First-principles data

ordered TiPtGe₀.₅Si₀.₅ in R3m, no. 160, biaxially strained by -1% in the (112̄0) plane / PBEsol (remark: doubtful) / average electron effective mass: 0.53 m_0
Sr2ZrTiO6 in P4mm / PBE0 / calculated minimum direct band gap: 4.570 eV
InSb in P6₃mc, no. 186, at the lattice parameters of GaSb / BLYP / c44: 13.06 GPa / Poisson's ratio from the Hill-averaged bulk and shear moduli: 0.393 / longitudinal sound speed in the polycrystalline material: 3.826 km s⁻¹ / transverse acoustic velocity vT in polycrystalline form: 1.609 km s⁻¹ / Debye temperature (elastic): 170.3 K; vs measured: unstrained InSb (F-43m): Poisson's ratio = 0.298 (isotropic average of measured elastic constants), longitudinal speed of sound = 3.66 km/s (298 K), transverse speed of sound = 1.91 km/s (293 K); unstrained InSb (zincblende, F-43m): Debye temperature = 205 K (from elastic constants, referred to 0 K)
WMoS2Se2, sheet / LDA / EA: 4.1 eV
Zn₂CdS₃ in P3m1, no. 156, biaxially strained by -0.8% in the (0001) plane / PBEsol / average electron effective mass: 0.15 m_0
MoAs in I4₁md, no. 109 / SCAN / electronic density of states near the Fermi level (within about 0.2 eV): 0.639 states/eV per atom / mean carrier speed at the Fermi energy: 3.670 10⁵ m/s
Mo₂N in I4₁/amd, no. 141 / PBEsol / cell length a: 4.216 Å / cell length c: 7.958 Å / ρ_calc: 9.669 g/cm3 / average nearest-neighbor distance ⟨dNN⟩: 2.074 Å / shortest N nearest-neighbour distance: 2.074 Å / maximum distance from N to its first-shell neighbors: 2.110 Å; vs measured: a = 4.21, c = 8.06 Å (tetragonal), density = 9.3 g/cm³ (β, tetragonal)
Nb₃ZrN₄ in R3̄m, no. 166 / r2SCAN / calculated bandgap energy: 0.0 eV
Rb5AgTe3 in P-62m, at 2 GPa / GLLB-SC / hole effective mass (harmonic mean over directions): 1.848 m_0
ordered Sn₀.₅Ge₁.₅SiN₄ in Pm, no. 6 / MACE-MPA-0 (machine-learned potential) / lowest zone-centre optic mode frequency (negative when imaginary): 87.59 cm⁻¹
MnCoB4 in Pmm2, -1.2% biaxial strain in the (001) plane / revPBE / electronic density of states near the Fermi level (within about 0.2 eV): 0.264 states/eV per atom
cubic perovskite SnCsI₃, -2.4% biaxial (111) strain at constant perpendicular cell length / PBEsol (remark: doubtful) / strain energy: 6.496 meV/atom
ordered BeZnS₁.₅Se₀.₅ in P3m1, no. 156 / SevenNet-0 (machine-learned potential) / Voigt–Reuss–Hill shear modulus: 33.46 GPa / Young's modulus (Voigt–Reuss–Hill average): 86.53 GPa / c11: 114.6 GPa / c12: 51.07 GPa / c13: 40.12 GPa / c33: 135.9 GPa
MoTiHf₂N₄ in R3m, no. 160 / PET-OMAD-S (machine-learned potential) / c44: 166.8 GPa / Poisson's ratio from the Hill-averaged bulk and shear moduli: 0.305 / longitudinal sound speed in the polycrystalline material: 5.998 km s⁻¹ / transverse acoustic velocity vT in polycrystalline form: 3.175 km s⁻¹ / Debye temperature (elastic): 482.6 K
In2CO in P-6m2 / LDA / lowest zone-centre optic mode frequency (negative when imaginary): 110.0 cm⁻¹
Cu₆STe₅ in Pmm2, no. 25, biaxially strained by +1.5% in the (001) plane / r2SCAN / electronic density of states near the Fermi level (within about 0.4 eV): 0.495 states/eV per atom
AgGaSSe in Amm2 / PBE+D3(BJ) (remark: without LO-TO splitting) / ω_max(Γ): 292 cm⁻¹
hexagonal close-packed Sn, at 4.5 GPa / BLYP (remark: doubtful) / mean carrier speed at the Fermi energy: 12.07 10⁵ m/s
Sn₂CdBaO₆ in R3, no. 146 / MACE-MPA-0 (machine-learned potential) / volume: 15 Å³/atom
SnCdO₂ in P4mm, no. 99 / LDA / calculated bandgap energy: 0.4 eV
YGa2AlN4 in Pm / PBE / calculated bandgap energy: 1.6 eV
rutile SnO₂ in P4₂/mnm, no. 136, +1.5% biaxial (110) strain at constant perpendicular cell length / LDA (remark: without LO-TO splitting) / ω_max(Γ): 714 cm⁻¹; vs measured: unstrained SnO2 (rutile, P42/mnm): highest zone-centre phonon = 782 cm⁻¹ (single crystal, B2g, Raman active)
CoPd in P3̄m1, no. 164, -3% biaxial (0001) strain at constant perpendicular cell length / PBE (remark: not the ground state; doubtful) / strain energy: 35.59 meV/atom
ordered Na₀.₅Li₀.₅CuO₂ in P1̄, no. 2 / PBE / cell length a: 3.441 Å / length of lattice vector b: 5.173 Å / cell length c: 5.248 Å / ρ_calc: 4.160 g/cm3 / average nearest-neighbor distance ⟨dNN⟩: 1.946 Å / shortest Li nearest-neighbour distance: 2.138 Å
Ru₄Ge₃C in R3, no. 146, +0.5% [0001] uniaxial strain / PBE (remark: without LO-TO splitting) / ω_max(Γ): 590 cm⁻¹
CuAgAl2Se4 in I-4, +2% biaxial strain in the (001) plane / PBEsol / cell length a: 5.836 Å / cell length c: 10.80 Å / ρ_calc: 4.886 g/cm3 / average nearest-neighbor distance ⟨dNN⟩: 2.440 Å / shortest Cu nearest-neighbour distance: 2.433 Å / maximum distance from Cu to its first-shell neighbors: 2.433 Å
RuCo2PtSi4 in R-3m / SevenNet-0 (machine-learned potential) (remark: doubtful: it relaxed to a cell whose proportions differ from the given one's by over 8%) / Voigt–Reuss–Hill shear modulus: 31.35 GPa / Young's modulus (Voigt–Reuss–Hill average): 89.15 GPa / c11: 252.6 GPa / c12: 175.3 GPa / c13: 175.4 GPa / c33: 190.8 GPa
CdLi₆Cl₈ in Fm3̄m, no. 225 / WC / calculated bandgap energy: 4.0 eV
CsNiCl3 in P63/mmc, +1.2% uniaxial strain along [0001] / MACE-MPA-0+D3(BJ) (machine-learned potential) / volume: 27 Å³/atom; vs measured: unstrained CsNiCl3 (P63/mmc): volume = 25.93 Å³/atom (100 K, diffraction)
Y6InAlN8 in P-42m / PBEsol / hole effective mass (harmonic mean over directions): 1.547 m_0
AgSbSe₂ in R3̄m, no. 166, at the lattice parameters of AgAsSe₂ / PBE / electronic density of states near the Fermi level (within about 0.2 eV): 0.189 states/eV per atom / mean carrier speed at the Fermi energy: 6.090 10⁵ m/s
rhombohedral Sb in R3̄m, no. 166, +2.25% biaxial (0001) strain at constant perpendicular cell length / WC (remark: doubtful) / electronic density of states near the Fermi level (within about 0.2 eV): 0.062 states/eV per atom